Simulation summary

Within HSE06, zinc-blende SnC is found to have a calculated bandgap energy of 1.60 eV.
Sr2Sn (Fm-3m) was studied in PBEsol, where its C44 equals 13.65 GPa, its VRH Poisson's ratio equals 0.247, its speed of sound (longitudinal, polycrystalline) equals 3.508 km s⁻¹, its isotropic aggregate V_S equals 2.033 km s⁻¹ and its elastic-constant Debye temperature T_D equals 194.2 K.
Ga2Se2S (Cm) (-4.5% biaxial strain in the (100) plane, other dimensions held) was studied in r2SCAN+D3(BJ), where its calculated bandgap energy equals 1.27 eV.
K3BiF6 (R3) was studied in vdW-DF-cx (remark: doubtful), where its hole effective mass m_h* harmonically averaged over directions equals 6.155 m₀.
YAuS2 (R-3m) was studied in GW (G0W0@PBEsol), where its calculated minimum vertical band gap equals 3.591 eV.
CuMoNbTi (F-43m, cubic) (-1% (001) biaxial strain) was studied in optB88-vdW, where its volume equals 15.7 A^3/atom.
cubic BAs (under uniaxial strain of -1% in the [001] direction) was studied in PBEsol, where its volume equals 13.6 A^3/atom. Experiment gives unstrained BAs (F-43m) a volume of 13.63 Å³/atom (diffraction).
MnPb2TeO6 (Fm-3m, cubic) (using the Ba2MnTeO6 cell parameters) was studied in PBEsol, where its lowest optical phonon frequency at Γ (imaginary shown as negative) equals -139.8 cm-1.